Computed values

Ti4Ni2O (Fd-3m, #227) by rev-vdW-DF2 -> formation energy from the elements -1.14 eV atom⁻¹
Fe2MnSi (Fm-3m, #225) by PBE0 -> spin moment per Fe atom 2.69 μ_B, spin moment per Mn atom 3.85 μ_B; vs observed: ordered moment = 2.3 μB (L2_1 full Heusler, for Mn, neutron diffraction)
γ-Ni31Si12 by r²SCAN+rVV10 -> effective isotropic shear modulus μ 77.9 GPa, Young's modulus of a randomly oriented polycrystal 210 GPa, Poisson's ratio of a randomly oriented polycrystal 0.348, C11 350 GPa, C12 187 GPa, C13 163 GPa; vs observed: Ni31Si12 (P321): Young's modulus = 177 GPa (average for polycrystalline thin film)
paraelectric antimony sulfide iodide by GGA-PBEsol -> C33 25.5 GPa, C44 19.8 GPa, C66 8.9 GPa
corundum-type Mg4Ta2O9 by HSEsol -> formation energy from the elements -3.01 eV atom⁻¹
C40 CrSi2 (P6222) by rVV10 -> average volume per atom 12.0 Å³/atom; vs observed: volume = 12.02 Å³/atom (diffraction)
BaSm2CuO5 (Pnma, #62) by r²SCAN+D3 -> average volume per atom 14.3 Å³/atom; vs observed: volume = 14.42 Å³/atom (diffraction)
Zr3Al (Pm-3m, #221) by rev-vdW-DF2 -> a 4.355 Å; vs observed: a = 4.372 Å (Cu3Au type)